HSE06 gives Rb3CsO4 (C2) (remark: doubtful: it includes the strain energy of another functional's geometry) a formation energy referenced to the Cmce phases of CsO and RbO of 4.273 meV per atom.
PET-MAD-S 1.6 (machine-learned potential) predicts that magnesium carbodiimide (R-3m) (+2% biaxial strain in the (11-20) plane) has an atomic volume of 11.2 Å³/atom.
r2SCAN0 predicts that PGaSO6 (P312) has a calculated direct band gap of 2.841 eV.
r2SCAN+SOC predicts that RaNa4P2 (R-3m) has a ΔEf of -0.63 eV/atom.
TM predicts that vacancy-ordered double perovskite Cs2ZrBr6 (Fm-3m) (remark: doubtful) has a me* of 1.57 m_e.
In experiments on In2O3 (bcc, Ia-3), the density is 7.18 g/cm³. r²SCAN predicts that In2O3 (C2/m) has a mass per unit volume of 6.986 g cm⁻³, a mean NN distance of 2.087 angstrom, a unit cell dimension a of 12.12 angstrom, a lattice parameter b of 3.305 angstrom, a c lattice constant of 6.864 angstrom and a conventional unit-cell parameter β of 106.3 degrees.
Experiment gives YSi (orthorhombic Cmcm) a = 4.26, b = 10.53, c = 3.83 Å (300 K, powder XRD, on the paper's own axes). Experiment gives unstrained YSi (Bf, Cmcm) a density of 4.5 g/cm³. r²SCAN predicts that CrB-type yttrium monosilicide (-4.5% uniaxial strain along [010]) has a unit cell dimension a of 4.337 angstrom, a lattice parameter b of 10.09 angstrom, a c lattice constant of 3.848 angstrom, a mass per unit volume of 4.615 g cm⁻³, a mean NN distance of 2.667 angstrom and a minimum first-shell distance around Y of 2.865 angstrom.
WC predicts that Ga2Pd2Lu (I4/mmm) (on the lattice of LuPd2Si2) has a density of states within about 0.2 eV of the Fermi energy of 0.597 states/eV per atom.